Task: estimate the LDA result for hexagonal SnCu (space group P6/mmm).
Answer: mean atomic volume 18.1 Å3/atom
Experiment gives SnCu (P63/mmc) a volume of 19.33 Å³/atom (diffraction).

Q: What does N12 give for Zr2NiS4 (space group Cm)?
A: The mean atomic volume is 18.5 Å3/atom.

Task: estimate the r2SCAN+rVV10 result for rhombohedral Ag₂ZrCl₆ (space group R3̄) ((0001) in-plane biaxial strain of -1%).
Answer: mean atomic volume 23.9 Å3/atom

Task: estimate the PBEsol result for TiRh5 (space group Cmmm).
Answer: mean atomic volume 13.7 Å3/atom

Q: What does MACE-MPA-0 (machine-learned potential) give for trigonal PdNi₂InSb (space group P3m1) (under an applied pressure of 2.5 GPa)?
A: The mean atomic volume is 16.5 Å3/atom.

Q: What does BEEF-vdW give for tetragonal Lu₃Ni₂Au (space group P4/mmm)?
A: The mean atomic volume is 19.8 Å3/atom.

Task: estimate the PBEsol result for K2CuCl (space group Cmcm).
Answer: mean atomic volume 31.5 Å3/atom

Task: estimate the LAK result for trigonal InAl₃As₃P (space group P3m1).
Answer: mean atomic volume 24.3 Å3/atom

Q: What does r2SCAN give for orthorhombic InGa₂AlAs₄ (space group Pmm2)?
A: The mean atomic volume is 24.1 Å3/atom.

Task: estimate the M06-SX result for rhombohedral Sr₂AuAs (space group R3̄m).
Answer: mean atomic volume 33.2 Å3/atom

Task: estimate the r2SCAN result for orthorhombic TaNbP₂ (space group Pmm2).
Answer: mean atomic volume 15.8 Å3/atom

Q: What does PBEsol give for orthorhombic GaAl₃As₃Sb (space group Pmm2)?
A: The mean atomic volume is 24.3 Å3/atom.

Q: What does PBEsol give for monoclinic AlGaSe₃ (space group Cc)?
A: The mean atomic volume is 27.4 Å3/atom.

Q: What does rev-vdW-DF2 give for 1T-PdSe2 (space group P-3m1) (at 20 GPa)?
A: The mean atomic volume is 17.1 Å3/atom.
In experiments on PdSe2 (Pbca) at ambient pressure, the volume is 21.20 Å³/atom (diffraction).

Task: estimate the HSE06 result for cubic Ba₄O₃ (space group P4̄3m).
Answer: mean atomic volume 31.6 Å3/atom

Task: estimate the LDA result for La2Ni3Ge (space group P-6m2) (+1% biaxial strain in the (0001) plane).
Answer: mean atomic volume 19.0 Å3/atom